DFT results

Crystal, Symmetry, Functional, Incompressibility [GPa], experimental value
trigonal CdMnTe2, P-3m1, MACE-MPA-0 (machine-learned potential), 48, "Cd0.5Mn0.5Te (alloy, zincblende, F-43m): bulk modulus = 40 GPa (ultrasonic)"
trigonal Mg3Cd3S3TeSe2, P31m, PET-MAD-S 1.6 (machine-learned potential), 51, -
orthorhombic NbMo, Cmm2, PET-MAD-S 1.6 (machine-learned potential), 147, -
cubic ordered Al0.25Ga0.75Sb, P-43m, PBE+D3, 51, -
cubic Pb2AlTaO6, Fm-3m, MACE-MPA-0 (machine-learned potential), 166, -
triclinic In8Al3GaP12, P1, PET-OMAD-S (machine-learned potential), 70, -
fcc Cu, -, DFT (PBEsol), 168, bulk modulus = 137 GPa
monoclinic Rh2Cu3Al5, Cm, MACE-MPA-0 (machine-learned potential), 130, -
cubic Y3ScCu4, Im-3m, r2SCAN meta-GGA, 79, -
monoclinic Bi3SbSe2STe3, Cm, PET-MAD-S 1.6+D3(BJ) (machine-learned potential), 32, -
monoclinic Pb2Sn4Se3Te3, P2/m, DFT (PBEsol), 50, -
cubic LiSrAl3P4, P-43m, PET-OMat-S (machine-learned potential), 58, -
orthorhombic BaSrTiSnO6, Pmmm, rigid-ion Morse (force field), 160, -
trigonal PbCdSnTe3, P3m1, DFT (PBEsol), 49, -
tetragonal AlCo, P4/mmm, r2SCAN meta-GGA, 200, AlCo (Pm-3m): bulk modulus = 162 GPa
tetragonal ordered CdSe0.5S0.5, P-4m2, r2SCAN+D3(BJ), 59, -